[GGA-PBEsol] ilmenite-type MnSnO3 (R-3), +1.5% biaxial strain in the (0001) plane: largest atomic spin magnetic moment = 4.022 μ_B, strain energy E_s = 4.910 meV/atom, ⟨σ_∥⟩ (tension positive) = 4.351 GPa
[PBE+U] MnZnO2 (Pmc21): largest atomic spin magnetic moment = 4.484 μ_B
[PBE+U] CsPdCoF5 (Imma): largest atomic spin magnetic moment = 2.780 μ_B
[GGA-PBEsol] TiNiGe (F-43m), using the TiNiSn cell parameters: largest atomic spin magnetic moment = 0.000 μ_B, isotropic Poisson ratio (VRH) = 0.185, aggregate compressional wave velocity V_P = 5.301 km s⁻¹, transverse acoustic velocity v_T in polycrystalline form = 3.294 km s⁻¹, Debye temperature derived from elastic moduli = 422.0 K
[r2SCAN meta-GGA] Mn2AgO4 (Fd-3m): largest atomic spin magnetic moment = 3.630 μ_B
[LAK] Li2MnN2 (P-3m1), uniaxial ε_[1-100] = +1.5%, ε_⊥ = 0: largest atomic spin magnetic moment = 3.127 μ_B, strain energy E_s = 1.756 meV/atom, uniaxial stress (tension positive) = 4.908 GPa
[r2SCAN meta-GGA] TlNiAlF6 (P-31c): largest atomic spin magnetic moment = 1.800 μ_B
[PBE+U] Cu2V4O9 (P-3c1): largest atomic spin magnetic moment = 1.540 μ_B
[PBE+U] H4CoO2Cl2 (Immm): largest atomic spin magnetic moment = 2.648 μ_B [expt.: H4CoO2Cl2 (C2/m): ordered moment 3.3 μB (single crystal, for Co, neutron diffraction)]
[HSE06 hybrid DFT] FeN (iron mononitride) (Fm-3m) (remark: not the ground state): largest atomic spin magnetic moment = 3.665 μ_B
[r2SCAN+rVV10] CaFeSi2O6 (C2/c), uniaxially strained by -2.25% along [001] (remark: doubtful: the cells may be in different spin or electronic states, so their differences needn't come from the stated change): largest atomic spin magnetic moment = 3.665 μ_B
[PBE+U] Cs2Mn3TiF12 (R-3m): largest atomic spin magnetic moment = 4.670 μ_B
[r2SCAN meta-GGA] Mn2BiCl (P3m1): largest atomic spin magnetic moment = 4.271 μ_B
[PBE+U] LiV5Cu6O12 (C2): largest atomic spin magnetic moment = 1.900 μ_B
[GGA-PBEsol] cubic cobalt(II,III) oxide: largest atomic spin magnetic moment = 2.177 μ_B [expt.: ordered moment 3.02 μB (normal spinel, for Co)]
[revPBE] YMnO3 (yttrium manganite) (R3) (remark: not the ground state): largest atomic spin magnetic moment = 4.107 μ_B [expt.: YMnO3 (P63cm): ordered moment 3.09 μB (for Mn, at 1.5 K, by neutron diffraction, on a powder)]